| Crystal | Space group | System | Method | Remark | Result | experiment |
|---|---|---|---|---|---|---|
| EuCd2 | Imma | - | N12 | doubtful: it includes the strain energy of another functional's geometry | formation enthalpy -0.27 eV atom⁻¹ | - |
| strontium orthostannate (Sr2SnO4) | P21/c, No. 14 | +1.6% uniaxial strain along [010], other dimensions held | optB88-vdW | - | calculated minimum direct energy gap 2.451 eV | unstrained Sr2SnO4 (Cmce): optical gap = 4.6 eV (roughly, at an unstated temperature, by optical absorption) |
| Ta2Co3Al | P4/mmm | - | PBEsol | - | lowest zone-center optical phonon frequency (negative if imaginary) 85.09 cm^-1 | - |
| scandium iron germanide (ScFeGe) | I4/mmm, No. 139 | spins ferromagnetic | SOGGA11 | - | near-Fermi-level density of states (DOS, window half-width ≈ 0.4 eV) 0.734 states/eV per atom; spin polarisation near the Fermi level -17.12 %; maximum site-projected spin moment 0.357 μB | ScFeGe (P-62m): ordered moment = 0.53 μB (for Fe, at 4 K, by neutron diffraction, on a single crystal) |
| lead mercury tin telluride (Pb2HgSnTe4) | P2/m, No. 10 | - | SevenNet-l3i5 (machine-learned potential) | - | polycrystalline shear modulus in the Voigt-Reuss-Hill approximation 17.21 GPa; polycrystalline Young's modulus (Hill) 44.91 GPa; VRH Poisson's ratio 0.305; polycrystalline P-wave velocity 2.808 km s⁻¹; transverse wave speed c_T in a polycrystalline solid 1.487 km s⁻¹; Debye temperature (elastic) 154.0 K | - |
| La5As4Sb | I4/mmm, No. 139 | - | PET-OMat-S (machine-learned potential) | - | elastic constant C44 22.74 GPa; VRH Poisson's ratio 0.269; polycrystalline P-wave velocity 4.203 km s⁻¹; transverse wave speed c_T in a polycrystalline solid 2.364 km s⁻¹; Debye temperature (elastic) 249.7 K | - |
| LaCoGe3 | I4mm | +2% biaxial strain in the (001) plane | PET-OMat-S (machine-learned potential) | - | V/N 19.5 A^3/atom | unstrained LaCoGe3 (I4mm): volume = 18.67 Å³/atom (diffraction) |
| zirconium ruthenium silicide (ZrRu6Si5) | Cmmm, No. 65 | - | PET-OMat-S (machine-learned potential) | - | formation enthalpy -0.63 eV atom⁻¹ | - |
| NbNi7 | P-6m2 | - | PBEsol | - | elastic constant C33 405.9 GPa; elastic constant C44 70.05 GPa; VRH Poisson's ratio 0.333; polycrystalline P-wave velocity 6.075 km s⁻¹; transverse wave speed c_T in a polycrystalline solid 3.039 km s⁻¹; Debye temperature (elastic) 454.4 K | - |
| TiHf2SiO8 | Cmm2, No. 35 | -1% biaxial strain in the (001) plane | LDA | - | harmonic mean of the directional hole effective masses 2.106 m_0 | - |
| arsenic dioxide (AsO2) | Pmna, No. 53 | - | r2SCAN+D3(BJ) | - | maximum distance from As to its first-shell neighbors 1.818 Å | - |
| Pd2Ti2SiGe | P21/m, No. 11 | at 8 GPa | PBEsol | doubtful: the average over energy may be far from the value at the Fermi level itself, and can even change the other way | near-Fermi-level density of states (DOS, window half-width ≈ 0.4 eV) 0.423 states/eV per atom | - |
| Al7PAs2Sb4 | R3m, No. 160 | at 6 GPa | HSE06 | - | electron effective mass m* 0.33 m_0 | - |
| Cs2InH5 | P4/mmm | - | PBEsol | - | harmonic mean of the directional hole effective masses 0.672 m_0 | - |
| intermetallic TiTaRu2Ga4 | P4mm, No. 99 | - | AM05 | - | near-Fermi-level density of states (DOS, window half-width ≈ 0.2 eV) 0.678 states/eV per atom | - |
| vanadium carbide (V4C3) | R-3m, No. 166 | - | OFR2 | - | V/N 9.7 A^3/atom | - |